crystal; space group; system; theory; remark; result; observed
MnGeP2; I-42d, No. 122; -; r2SCAN; in its own antiferromagnetic order; net magnetization 0.00 μB/atom; -
orthorhombic perovskite ZrBaS3; -; geometry from r2SCAN plus rVV10 nonlocal correlation; r2SCAN+rVV10 with independent particles and HSE06's gap; at long wavelengths; "refractive index n 2.80; birefringence Δn 0.0118"; -
NaSi3BO8; P-1, No. 2; -; B3LYP; -; "shear modulus of a randomly oriented polycrystal 50.2 GPa; Young's modulus (isotropic average) 122 GPa; Poisson coefficient ν in the isotropic approximation 0.221; elastic constant C11 227 GPa; elastic constant C12 13.9 GPa; elastic constant C13 47.3 GPa"; -
InZr2C MAX phase; -; -; PBEsol; -; "shear modulus of a randomly oriented polycrystal 88.6 GPa; Young's modulus (isotropic average) 216 GPa; Poisson coefficient ν in the isotropic approximation 0.221; elastic constant C11 267 GPa; elastic constant C12 68.1 GPa; elastic constant C13 65.3 GPa"; -
half-Heusler SnNiHf; -; -; r2SCANh; -; formation energy -0.72 eV/atom; -
NaI; Fm-3m, No. 225; -; revTPSS; -; "shear modulus of a randomly oriented polycrystal 9.09 GPa; Young's modulus (isotropic average) 22.7 GPa; Poisson coefficient ν in the isotropic approximation 0.248; elastic constant C11 32.4 GPa; elastic constant C12 6.4 GPa; elastic constant C13 6.4 GPa"; shear modulus = 8.5 GPa (cubic, 293 K, polycrystal average from single-crystal data), Young's modulus = 22 GPa, Poisson's ratio = 0.261 (rock salt, single crystal, 300 K, Hill average of single-crystal constants, resonance), C11 = 29.31 GPa (single crystal, 293 K, ultrasonic), C12 = 9 GPa (cubic, single crystal, 298 K)
Hg3Tl2Se4; C2/c, No. 15; geometry from r2SCAN plus rVV10 nonlocal correlation; LC-ωPBE; -; calculated minimum direct energy gap 6.21 eV; optical gap = 1.57 eV (at an unstated temperature)
seligmannite (CuPbAsS3); -; -; vdW-DF3-opt2; -; calculated minimum direct energy gap 0.74 eV; band gap = 1.33 eV (295 K)
B19 PtTi; -; -; revPBE; -; "lattice parameter a 4.655 angstrom; b-axis lattice constant 2.789 angstrom; c-axis lattice parameter 4.905 angstrom"; a = 4.592, b = 2.761, c = 4.838 Å (powder, on the paper's own axes)
MgB4; Pnma; -; PET-MAD (a learned potential that was trained on r2SCAN), at its own relaxed structure and not DFT's; -; formation energy -0.17 eV/atom; formation enthalpy = -105.1 kJ/mol (298 K)
BaHgS2; Pmc21; on the r2SCAN+rVV10 structure; CAM-B3LYP; -; calculated band-gap energy 4.52 eV; -
Cu3KS2; C2/m, No. 12; -; revPBE; -; "lattice parameter a 14.811 angstrom; b-axis lattice constant 3.962 angstrom; c-axis lattice parameter 8.548 angstrom; angle β between lattice vectors a and c 113.62 °"; a = 14.773, b = 3.946, c = 8.182 Å (single crystal, X-ray diffraction, on the paper's own axes)
γ′-AlNi3; Pm-3m, No. 221; -; r2SCAN; -; formation energy -0.42 eV/atom; formation enthalpy = -37.5 kcal/mol (L1_2)
Pd2Si; P-62m, No. 189; -; r2SCAN+rVV10; -; formation energy -0.69 eV/atom; formation enthalpy = -240.2 kJ/mol
ilmenite TiFeO3; R-3, No. 148; DFT+U geometry obtained with the r2SCAN functional; PBE0; -; calculated minimum direct energy gap 3.35 eV; -
HfCs2F6; P-3m1, No. 164; -; r2SCAN0; -; "lattice parameter a 6.369 angstrom; c-axis lattice parameter 4.968 angstrom"; a = 6.39, c = 5 Å (hexagonal, powder, X-ray diffraction card)